## Ca2Cu17 [R-3m]
r2SCAN meta-GGA results
compression modulus: 117 GPa

## Y3Ni6Zn5 [Immm]
r2SCAN meta-GGA results
compression modulus: 109 GPa

## Sc3Al5O12 [Ia-3d]
DFT-LDA results
compression modulus: 202 GPa

## Nb2W3Mo4 [I4/mmm]
r2SCAN meta-GGA results
compression modulus: 264 GPa

## TiMoB2 [Amm2]
r2SCAN+rVV10 results
compression modulus: 280 GPa

## YInN2 [Pmma]
r2SCAN meta-GGA results
compression modulus: 138 GPa

## Hf2AlSi [Amm2]
r2SCAN meta-GGA results
compression modulus: 139 GPa

## Ho3GaS6 [Cmc21]
r2SCAN meta-GGA results
compression modulus: 72 GPa

## Mg2Pb2As3P [C2]
r2SCAN+rVV10 results
compression modulus: 50 GPa

## BaB6 [Pm-3m]
r2SCAN meta-GGA results
compression modulus: 150 GPa

## Ta2Cr [I4/mmm]
DFT-LDA results
compression modulus: 235 GPa

## DyPt3Si2 [Imma]
r2SCAN meta-GGA results
compression modulus: 173 GPa

## Ca2BiCrO6 [P21/c]
r2SCAN+U results
compression modulus: 156 GPa

## Sc6Ni2Pd [P-3m1]
r2SCAN meta-GGA results
compression modulus: 91 GPa

## alpha-Hf2O(PO4)2
r2SCAN meta-GGA results
compression modulus: 92 GPa

## KOs2O6 [P-1]
r2SCAN+rVV10 results
compression modulus: 108 GPa
lab value: KOs2O6 (Fd-3m): bulk modulus 154 GPa (295 K, synchrotron powder XRD in a diamond anvil cell to 32.5 GPa)